Calculated properties

[PBEsol+U+V] monoclinic iron carbonate (space group C2/c): d share of the valence-band top by PBEsol+U+V = 17 %, mean U by linear response = 7.46 eV, mean V to the ligands by linear response = 0.94 eV
[r2SCAN meta-GGA] hexagonal LuNi3Sn2 (space group P-62m): formation energy = -0.39 eV/atom
[r2SCAN meta-GGA] trigonal AcMgAgP2 (space group P3m1): density = 5.96 g/cm³, energy above competing phases = -15 meV/atom, cohesive energy = 3.98 eV/atom
[r2SCAN meta-GGA] orthorhombic KTh2Se6 (space group Immm), no spin: volume = 29.1 Å³/atom
[r2SCAN+D4] CuF2 (space group Pbca): largest atomic moment = 0.74 μB, magnetisation = 0.00 T, lead of parallel spins over the best other order = -22 meV per magnetic atom; vs measured: CuF2 (P21/c): ordered moment 0.75 μB (for Cu, at 1.9 K, by neutron diffraction, on a powder)
[r2SCAN meta-GGA] Cu2HfIn (space group Fm-3m): shear modulus = 57 GPa, Young's modulus = 149 GPa
[r2SCAN meta-GGA] rhombohedral LiMn3Te4 (space group R-3m): formation energy = -0.62 eV/atom
[r2SCAN+rVV10] tetragonal TlAlSi2S6 (space group I4/mcm): Debye mean of the sound speeds = 2.08 km/s, highest sound speed in any direction = 6.18 km/s, lowest sound speed in any direction = 1.55 km/s, acoustic impedance of a polycrystal = 11.0 MRayl, least lattice thermal conductivity at 300 K by Cahill's model = 0.47 W/(m K)